Q: What does DFT (r2SCAN) give for a (01-11)-oriented surface of trigonal Mo-Al compound Mo2Al [No. 164]?
A: The ΔE_ads of undissociated N2 at the r²SCAN level is -0.95 eV.

Q: What does r2SCAN+rVV10 give for hexagonal titanium nitride Ti4N3 [No. 186]?
A: The heat of formation is -1.80 eV per atom.

Q: What does DFT (r2SCAN) give for RhSb2 [P21/c]?
A: The net magnetic moment μ is 0.00 μB per atom.

Q: What does DFT (r2SCAN) give for a hydrogen interstitial defect in rhombohedral bismuth telluride Bi10Te3 [No. 166]?
A: The binding energy (BE) of one additional H atom is -1.09 eV, the excess volume of the cell with one added H atom over the pristine cell is 2.8 Å^3 and the net cell magnetic moment change ΔM for one added H atom is 0.00 μB.

Q: What does DFT (r2SCAN) give for perovskite SrBiO3?
A: The density ρ is 7.39 g/cm^3, the energy relative to competing phases is -3 meV atom⁻¹ and the E_coh per atom is 4.52 eV per atom.

Task: estimate the DFT (r2SCAN) result for orthorhombic Cu-Au compound CuAu [No. 74].
Answer: heat of formation -0.05 eV per atom
In experiments on CuAu (P4/mmm), the formation enthalpy is -18 kJ/mol.

Task: estimate the G₀W₀@r2SCAN (with r2SCAN's spin-orbit coupling added) result for monoclinic HfMo2O8 [No. 15].
Answer: calculated minimum direct band gap (G0W0+SOC) 4.92 eV and smallest vertical gap minus band gap by single-shot GW including spin-orbit effects 0.10 eV

Task: estimate the r2SCAN+rVV10 result for trigonal thallium lead sulfide Tl2PbS2 [No. 164].
Answer: calculated band-gap energy 0.00 eV

Q: What does r2SCAN+rVV10 give for a (110)-oriented surface of tetragonal silver beryllium tin telluride Ag2BeSnTe4 [No. 82]?
A: The surface formation energy is 0.53 J m-2.

Q: What does DFT (r2SCAN) give for a (10-13)-oriented surface of trigonal Mg-Zr-Ir compound Mg2ZrIr3 [No. 164]?
A: The WF is 4.34 eV.

Q: What does DFT (r2SCAN) give for a (031)-oriented surface of orthorhombic iron cobalt silicide Fe2Co5Si [No. 55]?
A: The surface formation energy is 2.44 J m-2.

Task: estimate the DFT (r2SCAN) result for monoclinic titanium niobium carbide Ti3Nb2C4 [No. 12].
Answer: heat of formation -0.86 eV per atom

Q: What does DFT (r2SCAN) give for a (112)-oriented surface of triclinic Ag8 Bi7 Cl40 K8 Rh1 [No. 2]?
A: The surface formation energy is 0.15 J m-2.

Task: estimate the DFT (r2SCAN) result for CuAu-I GaAlAs2.
Answer: lowest antisite pair formation energy -0.01 eV

Q: What does hybrid DFT (HSE06) give for rhombohedral Ba2 O6 Sr1 Te1 [No. 148]?
A: The calculated band-gap energy is 5.39 eV.

Q: What does HSE06, as a correction to r2SCAN+rVV10 give for a (0001)-oriented surface of trigonal Ga2 S1 Se1 [No. 156] (remark: from the mean of two unlike faces)?
A: The HSE06 depth of the valence band maximum below the vacuum level is 5.38 eV and the EA (HSE06) is 3.82 eV.